trigonal ordered W$_{0.5}$Mo$_{0.5}$Te$_{2}$ (P$\bar{3}$m1, #164), point defect $\mathrm{Bi_{Te}}$ (site 3 of 4), 1 of 24 replaced; HSE06; computed largest E$_{g}$ near the Fermi energy 0.749 eV; computed energy separation between the highest filled and lowest empty states 0.000 eV; largest local magnetic moment (spin contribution) 0.217 μB
rhombohedral Au3 K3 Sb2 (R$\bar{3}$m, #166); B3LYP; computed largest E$_{g}$ near the Fermi energy 2.106 eV; computed energy separation between the highest filled and lowest empty states 2.106 eV
monoclinic Ca1 Nb2 O8 Zr1 (C2, #5), point defect $\mathrm{Vac_{O}}^{0}$ (site 3 of 4), 24-site supercell; PBE; computed largest E$_{g}$ near the Fermi energy 2.502 eV; computed energy separation between the highest filled and lowest empty states 0.577 eV
GeSi7 (Amm2); GFN1-xTB (tight binding); computed largest E$_{g}$ near the Fermi energy 0.252 eV; computed energy separation between the highest filled and lowest empty states 0.252 eV
open-framework silicon (Si24) (Cmcm, #63), point defect $\mathrm{Sb_{Si}}$ (site 3 of 3), 1 of 36 replaced; r2SCAN; computed largest E$_{g}$ near the Fermi energy 0.523 eV; computed energy separation between the highest filled and lowest empty states 0.000 eV; vs experiment: undoped Si (Si24, orthorhombic, Cmcm): band gap 1.3 eV (direct, approximate value)
Li5TaO5 (C2/m), F substituting for O (site 2 of 3), 10% F; HSE06; computed largest E$_{g}$ near the Fermi energy 5.351 eV; computed energy separation between the highest filled and lowest empty states 0.000 eV
rhombohedral ordered Mg$_{0.5}$Zn$_{0.5}$O (R3m, #160), point defect $\mathrm{Y_{Mg}}$ (site 1 of 2), 1 of 8 replaced; PBEsol; computed largest E$_{g}$ near the Fermi energy 1.142 eV; computed energy separation between the highest filled and lowest empty states 0.000 eV; vs experiment: Mg0.5Zn0.5O (alloy): band gap 4.5 eV (film, metastable solid solution)
tetragonal Al1 Ga2 N3 (I$\bar{4}$m2, #119), point defect $\mathrm{Vac_{Al}}^{0}$, 30-site supercell; HSE06@PBE; computed largest E$_{g}$ near the Fermi energy 1.873 eV; computed energy separation between the highest filled and lowest empty states 1.020 eV; total spin magnetic moment of the cell 3 μB; largest local magnetic moment (spin contribution) 0.223 μB; vs experiment: Al1 Ga2 N3 (alloy, P63mc): band gap 4.09 eV (film, photoluminescence peak)
orthorhombic ordered PbS$_{0.5}$Se$_{0.5}$ (Pmm2, #25), point defect $\mathrm{S_{Se}}^{0}$, 32-site supercell; r2SCAN; computed largest E$_{g}$ near the Fermi energy 0.532 eV; computed energy separation between the highest filled and lowest empty states 0.532 eV; vs experiment: undoped PbS0.5Se0.5 (alloy, Fm-3m): band gap 0.33 eV (300 K)
alpha-quartz silica, point defect $\mathrm{Vac_{Si}}^{0}$, 27-site supercell; PBEsol; computed largest E$_{g}$ near the Fermi energy 3.826 eV; computed energy separation between the highest filled and lowest empty states 0.204 eV; vs experiment: undoped SiO2 (quartz, P3121): band gap 9.0 eV (approximate)
rhombohedral ordered Mg$_{0.75}$Zn$_{0.25}$O (R$\bar{3}$m, #166); HSE06+D3(BJ); computed largest E$_{g}$ near the Fermi energy 4.857 eV; computed energy separation between the highest filled and lowest empty states 4.857 eV
cubic gallium arsenide, point defect $\mathrm{Fe_{Ga}}$, 1 of 16 replaced; HSE06; computed largest E$_{g}$ near the Fermi energy 0.977 eV; computed energy separation between the highest filled and lowest empty states 0.977 eV; largest local magnetic moment (spin contribution) 3.663 μB; vs experiment: undoped GaAs (zincblende, F-43m): band gap 1.43 eV
monoclinic Al1 N8 Sc1 Y6 (C2/m, #12); r2SCAN; computed largest E$_{g}$ near the Fermi energy 0.638 eV; computed energy separation between the highest filled and lowest empty states 0.638 eV
enargite Cu$_{3}$AsS$_{4}$, point defect $\mathrm{Se_{S}}$ (site 2 of 3), 1 of 16 replaced; PBE; computed largest E$_{g}$ near the Fermi energy 1.035 eV; computed energy separation between the highest filled and lowest empty states 0.000 eV; vs experiment: undoped Cu3AsS4 (Pmn21): band gap 1.24 eV
trigonal Ga1 In3 S2 Se2 (P3m1, #156), point defect $\mathrm{Cl_{Se}}$ (next to 3 Ga), 12.5% Cl doping, -3% biaxial strain in the (0001) plane; PBE+D3(BJ) (remark: doubtful: the moment doesn't fit the electron count, so bands are partly filled on this k-mesh); computed largest E$_{g}$ near the Fermi energy 0.734 eV; computed energy separation between the highest filled and lowest empty states 0.000 eV
Cd4Zn2S3Se3 (P3m1); PBE; computed largest E$_{g}$ near the Fermi energy 0.979 eV; computed energy separation between the highest filled and lowest empty states 0.979 eV